Computed values

Calculations on Ba3Mg2O14Si4Sr [Cm, No. 8] (+3% axial strain in the [010] direction) with B1WC yield a calculated smallest direct gap of 6.051 eV.
Calculations on SeZn [P63/mmc, No. 194] with HSE06 hybrid DFT (remark: doubtful) yield a calculated smallest direct gap of 1.765 eV. In the lab, SeZn (F-43m) shows a band gap of 2.69 eV.
Calculations on MoSe4Te2W2 [P3m1, No. 156] with r2SCAN+D3(BJ) yield a calculated smallest direct gap of 0.941 eV.
Calculations on ClCoSe [C2/m, No. 12] with rVV10 yield a calculated smallest direct gap of 0.549 eV.
Calculations on chalcopyrite As2GeZn (pressurized to 0.5 GPa) with B1WC yield a calculated smallest direct gap of 1.163 eV. Measurements on As2GeZn (I-42d) at ambient pressure find a band gap of 1.15 eV.
Calculations on As2Bi4Se3 [P-3m1, No. 164] (+1.5% axial strain in the [1-100] direction) with r2SCANh yield a calculated smallest direct gap of 0.889 eV.
Calculations on Ga2O7Si2 [C2/m, No. 12] with GW (G₀W₀@PBEsol) yield a calculated smallest direct gap of 6.034 eV.
With TASK, we obtain for Na2ZnSiSe4 [I-4] (at 6 GPa) a calculated smallest direct gap of 4.186 eV.
Calculations on AlCuSSe [I212121, No. 24] ((010) in-plane biaxial strain of +3%) with DFT-LDA yield a calculated smallest direct gap of 1.380 eV.
With rev-vdW-DF2, we obtain for AlClSe [Pmmn, No. 59] (pressurized to 2 GPa) a calculated smallest direct gap of 1.341 eV.
With GLLB-SC, we obtain for HfS8Sn2Zr [C2/m, No. 12] ((001) in-plane biaxial strain of -2.4%) a calculated smallest direct gap of 1.181 eV.
With PBE0, we obtain for CuAu-type CuInS2 ((001) in-plane biaxial strain of -0.8%) a calculated smallest direct gap of 1.293 eV and a median energy of the optical transitions of 6.047 eV. Measurements on unstrained CuInS2 (I-42d) find a band gap of 1.55 eV (bulk).
With RS-DDH, we obtain for HfTiMo2O10 [P-1] (+2.4% uniaxial strain along [001], other dimensions held) a calculated smallest direct gap of 4.284 eV.
Calculations on ZnTe [P6422] (at 8 GPa) with HSE06 hybrid DFT yield a calculated smallest direct gap of 2.006 eV and a hole mass (harmonic mean over directions) of 0.317 m_e. Experimentally, ZnTe (phase not stated) at ambient pressure has a hole mass of 0.6 m_e (directional geometric average mass). Experimentally, ZnTe (sphalerite, F-43m) at ambient pressure has a band gap of 2.25 eV (at Γ).
Calculations on AgAlSe4Zn2 [Pm, No. 6] with vdW-DF-C09 (remark: doubtful: the gap is so narrow that the bands may be crossed or inverted) yield a calculated smallest direct gap of 0.144 eV.
With DSH, we obtain for KRhSe2 [R-3m] a calculated smallest direct gap of 2.236 eV.
With GW (G₀W₀@PBEsol), we obtain for cubic Hf3N4 [I-43d] (-3% biaxial strain in the (110) plane) a calculated smallest direct gap of 1.625 eV. Measurements on unstrained Hf3N4 (cubic Th3P4 type, I-43d) find a band gap of 1.8 eV (nearly direct; spectroscopy combined with theory, soft X-ray spectroscopy).
With LDA (VWN), we obtain for BaO5Sr4 [C2/m, No. 12] a calculated smallest direct gap of 2.881 eV.
With evGW0@r2SCAN, we obtain for orthorhombic inverse perovskite Ca3OSi [Pnma, No. 62] (pressurized to 1.5 GPa) a calculated smallest direct gap of 0.878 eV. As measured, Ca3OSi (Pnma) at ambient pressure has a band gap of 0.87 eV (powder, diffuse reflectance).
With DD-r2SCANH, we obtain for C10H6Cl2N2S2 [P-1, No. 2] (pressurized to 4 GPa) a calculated smallest direct gap of 3.872 eV.
With M06-SX, we obtain for LiHfRhSn [F-43m] a calculated smallest direct gap of 2.501 eV and a hole mass (harmonic mean over directions) of 0.496 m_e.
Calculations on InAu3O6 [P-1] with DD-PBE0 yield a calculated smallest direct gap of 2.289 eV.
Calculations on CsPH [C2/m] with r2SCAN50 yield a calculated smallest direct gap of 3.566 eV.
With HSE06 hybrid DFT, we obtain for In2GaN3 [P-4m2] a calculated smallest direct gap of 1.024 eV.
Calculations on CaCl4Sn [C2/m, No. 12] ((100) in-plane biaxial strain of +3.6%) with RS-DDH yield a calculated smallest direct gap of 4.746 eV.
With r2SCAN-L, we obtain for LaNa2Te4Y [P2/m, No. 10] a calculated smallest direct gap of 1.622 eV.
Calculations on Bi6O12Te [R-3, No. 148] with GGA-PBEsol yield a calculated smallest direct gap of 2.272 eV.
Calculations on C2H6Cl5SeTa [Cmc21, No. 36] (pressurized to 0.5 GPa) with revM11 yield a calculated smallest direct gap of 8.588 eV.
With LAK, we obtain for MgNOSc [Pbcm, No. 57] (pressurized to 1.5 GPa) a calculated smallest direct gap of 2.178 eV.
With HSE06 hybrid DFT, we obtain for CdN2Ti [I41/amd, No. 141] a calculated smallest direct gap of 1.780 eV.
Calculations on GaNbO4 [C2/m, No. 12] (-0.75% axial strain in the [100] direction) with GGA-PBEsol yield a calculated smallest direct gap of 3.824 eV.
Calculations on Ba3La3LuO9 [R3, No. 146] with HSE12 yield a calculated smallest direct gap of 4.923 eV.